| Compound | Symmetry | Case | experimental value | Theory | Remark | Volume [Å³ per atom] |
|---|---|---|---|---|---|---|
| cubic perovskite CsYbCl3 | - | - | - | GGA-PBEsol | doubtful | 30 |
| monoclinic Ca3CoC4 | C2/m, monoclinic | biaxial ε∥ = +1%, (100) plane | - | PET-OMat-S (machine-learned potential) | doubtful: it relaxed to a cell whose proportions differ from the given one's by over 8% | 16 |
| 2H-carborundum | P6_3mc, hexagonal | +0.5% [11-20] uniaxial strain | unstrained SiC (P63mc): volume = 10.34 Å³/atom (diffraction) | PBEsol+D3 | - | 10 |
| hexagonal NaTlS2 | P-6m2, hexagonal | - | - | r²SCAN | - | 26 |
| monoclinic In4Al2NSb5 | Pm, monoclinic | - | - | MS-B86bl | - | 30 |
| monoclinic MgPbSn4Se5S | Pm, monoclinic | - | - | r²SCAN | - | 27 |
| monoclinic Cu2HgGeTe2SSe | Cm, monoclinic | +2.4% [001] uniaxial strain | - | r2SCAN+SOC | - | 25 |
| trigonal La3Tl2Zn | P-3m1, trigonal | - | - | PET-OMat-S (machine-learned potential) | - | 30 |
| γ-indium(II) selenide | R3m, rhombohedral | -3% [1-100] uniaxial strain | - | HSE06+D3 | - | 30 |
| tetragonal RuCo2Al3 | P4/mmm, tetragonal | - | - | AM05 | - | 12 |
| tetragonal TaNbMn2 | P4/mmm, tetragonal | - | - | vdW-DF | - | 15 |
| rhombohedral CaGeTe2 | R-3m, rhombohedral | - | - | LDA | - | 28 |
| rhombohedral Ba3Lu4O9 | R3, rhombohedral | -0.75% [1-100] uniaxial strain | unstrained Ba3Lu4O9 (R3): volume = 16.24 Å³/atom (diffraction) | GGA-PBEsol | - | 16 |
| HfNbV4 | F-43m | - | - | r²SCAN | - | 16 |
| hexagonal RbCuTe | P6_3/mmc, hexagonal | - | - | PET-OMat-S+D3(BJ) (machine-learned potential) | - | 30 |
| A15 Nb3Pt | - | - | volume = 17.16 Å³/atom (diffraction) | r²SCAN | - | 17 |